Simulation summary

revPBE gives t-Te (uniaxial ε_[1-100] = +1.6%, ε⊥ = 0) (remark: doubtful: the differences between the cells may be largely numerical noise or rounding; without LO-TO splitting) a maximum zone-center phonon frequency (no LO-TO splitting) of 136 cm⁻¹. Experiment gives unstrained Te (P3221) a highest zone-centre phonon of 141 cm⁻¹ (Raman at room temperature).
MACE-MPA-0 (machine-learned potential) predicts that ScHf4AlN2 (P-6m2, No. 187) (remark: without LO-TO splitting) has a maximum zone-center phonon frequency (no LO-TO splitting) of 420 cm⁻¹.
PBEsol predicts that wurtzite MgTe (biaxial ε∥ = -1.2%, (0001) plane) (remark: without LO-TO splitting) has a maximum zone-center phonon frequency (no LO-TO splitting) of 268 cm⁻¹.
GFN1-xTB (tight binding) gives InGaPAs (P3m1) (at 3 GPa) (remark: without LO-TO splitting) a maximum zone-center phonon frequency (no LO-TO splitting) of 341 cm⁻¹.
PBEsol gives Sc3InGa2N6 (P3m1, No. 156) (remark: without LO-TO splitting) a maximum zone-center phonon frequency (no LO-TO splitting) of 654 cm⁻¹.
GFN1-xTB (tight binding) predicts that lonsdaleite (C) (P63/mmc) (remark: without LO-TO splitting) has a maximum zone-center phonon frequency (no LO-TO splitting) of 1330 cm⁻¹. As measured, C (diamond, Fd-3m) has a highest zone-centre phonon of 1332 cm⁻¹ (single crystal, Raman).
PBE+D3(BJ) predicts that Bi3Te2S (P-3m1) (remark: without LO-TO splitting) has a maximum zone-center phonon frequency (no LO-TO splitting) of 208 cm⁻¹.
PBE predicts that ScAlBi2 (R-3m, No. 166) (remark: without LO-TO splitting) has a maximum zone-center phonon frequency (no LO-TO splitting) of 178 cm⁻¹.
MACE-MPA-0 (machine-learned potential) gives Hf2PbSiO8 (I-4m2, No. 119) (remark: without LO-TO splitting) a maximum zone-center phonon frequency (no LO-TO splitting) of 897 cm⁻¹.
MACE-MPA-0 (machine-learned potential) gives Ti2PbCN2 (P3m1, No. 156) (remark: without LO-TO splitting) a maximum zone-center phonon frequency (no LO-TO splitting) of 570 cm⁻¹.
r2SCAN gives Cs4CdAsP (R3m, No. 160) (remark: without LO-TO splitting) a maximum zone-center phonon frequency (no LO-TO splitting) of 329 cm⁻¹.
PBE gives InBi (P4/nmm, No. 129) (uniaxial ε_[001] = +2.4%, ε⊥ = 0) (remark: without LO-TO splitting) a maximum zone-center phonon frequency (no LO-TO splitting) of 115 cm⁻¹.
PBEsol predicts that ferroelectric orthorhombic HfO2 (biaxial ε∥ = +3%, (001) plane) (remark: without LO-TO splitting) has a maximum zone-center phonon frequency (no LO-TO splitting) of 700 cm⁻¹. In the lab, unstrained HfO2 (monoclinic, P21/c) shows a highest zone-centre phonon of 774 cm⁻¹ (highest Raman-active mode, Raman spectroscopy).
r2SCAN predicts that AgCuSe (Cmcm, No. 63) (+1.8% shear, axes [001] and [100]) (remark: without LO-TO splitting) has a maximum zone-center phonon frequency (no LO-TO splitting) of 219 cm⁻¹.
PBEsol predicts that TaNbC2 (P-6m2, No. 187) (remark: without LO-TO splitting) has a maximum zone-center phonon frequency (no LO-TO splitting) of 745 cm⁻¹.
PET-OMat-S (machine-learned potential) gives Zn4SnGeSi2N8 (P1, No. 1) (remark: without LO-TO splitting) a maximum zone-center phonon frequency (no LO-TO splitting) of 822 cm⁻¹.
PET-MAD-S 1.6 (machine-learned potential) gives GeSi3 (P2/m, No. 10) (biaxially strained by +2.4% in the (001) plane, cell otherwise fixed) (remark: without LO-TO splitting) a maximum zone-center phonon frequency (no LO-TO splitting) of 475 cm⁻¹. Measurements on Si0.75Ge0.25 (diamond-type random alloy, Fd-3m) find a highest zone-centre phonon of 502 cm⁻¹ (film, 300 K, Raman scattering).
SevenNet-l3i5+D3(BJ) (machine-learned potential) predicts that CdHgZn2S4 (P3m1, No. 156) (biaxial ε∥ = -1%, (10-10) plane) (remark: without LO-TO splitting) has a maximum zone-center phonon frequency (no LO-TO splitting) of 334 cm⁻¹.
GFN1-xTB (tight binding) gives InGa2N3 (I-4m2, No. 119) (biaxial ε∥ = +2%, (001) plane) (remark: without LO-TO splitting) a maximum zone-center phonon frequency (no LO-TO splitting) of 458 cm⁻¹.
PBEsol predicts that PtPd2NiSi4 (Pm, No. 6) (remark: without LO-TO splitting) has a maximum zone-center phonon frequency (no LO-TO splitting) of 424 cm⁻¹.
LDA gives SrCaZr2O6 (Imm2, No. 44) (remark: without LO-TO splitting) a maximum zone-center phonon frequency (no LO-TO splitting) of 800 cm⁻¹.
SevenNet-0 (machine-learned potential) gives Hf3WC4 (R-3m, No. 166) (remark: without LO-TO splitting) a maximum zone-center phonon frequency (no LO-TO splitting) of 656 cm⁻¹.
PBE gives wurtzite GaN (P63mc, No. 186) (remark: without LO-TO splitting) a maximum zone-center phonon frequency (no LO-TO splitting) of 654 cm⁻¹. When it is measured, the highest zone-centre phonon is 692 cm⁻¹ (300 K, inelastic x-ray scattering).
PET-OMat-S (machine-learned potential) gives HfZrSi4 (F222, No. 22) (remark: without LO-TO splitting) a maximum zone-center phonon frequency (no LO-TO splitting) of 353 cm⁻¹.
r2SCAN gives RhCo2 (P-3m1, No. 164) (remark: without LO-TO splitting) a maximum zone-center phonon frequency (no LO-TO splitting) of 266 cm⁻¹.
PET-OMat-S (machine-learned potential) predicts that CaCdSn2 (P4/mmm, No. 123) (biaxial ε∥ = -1.2%, (001) plane) (remark: without LO-TO splitting) has a maximum zone-center phonon frequency (no LO-TO splitting) of 187 cm⁻¹.
PBE gives tetragonal LaOCl (biaxially strained by +4.5% in the (100) plane, cell otherwise fixed) (remark: without LO-TO splitting) a maximum zone-center phonon frequency (no LO-TO splitting) of 432 cm⁻¹.
RPBE gives zinc-blende InP (F-43m) (+1.5% biaxial strain in the (001) plane) (remark: without LO-TO splitting) a maximum zone-center phonon frequency (no LO-TO splitting) of 269 cm⁻¹. In experiments on unstrained InP (zinc blende (B3), F-43m), the highest zone-centre phonon is 306.9 cm⁻¹ (confocal micro-Raman).
PET-OMAD-S (machine-learned potential) predicts that TaSiC2 (R3m, No. 160) (remark: without LO-TO splitting) has a maximum zone-center phonon frequency (no LO-TO splitting) of 751 cm⁻¹.
r2SCAN predicts that alpha-Sn (biaxial ε∥ = +1.5%, (001) plane) (remark: without LO-TO splitting) has a maximum zone-center phonon frequency (no LO-TO splitting) of 185 cm⁻¹. Measurements on Sn (alpha (diamond cubic), Fd-3m) find a highest zone-centre phonon of 196.7 cm⁻¹ (film, 300 K, Raman mapping).
PBEsol predicts that Al2PAs (R3m, No. 160) (biaxially strained by +1% in the (0001) plane, cell otherwise fixed) (remark: without LO-TO splitting) has a maximum zone-center phonon frequency (no LO-TO splitting) of 409 cm⁻¹.
MACE-MPA-0 (machine-learned potential) gives a nanosheet of MoSeTe (remark: without LO-TO splitting) a maximum zone-center phonon frequency (no LO-TO splitting) of 304 cm⁻¹.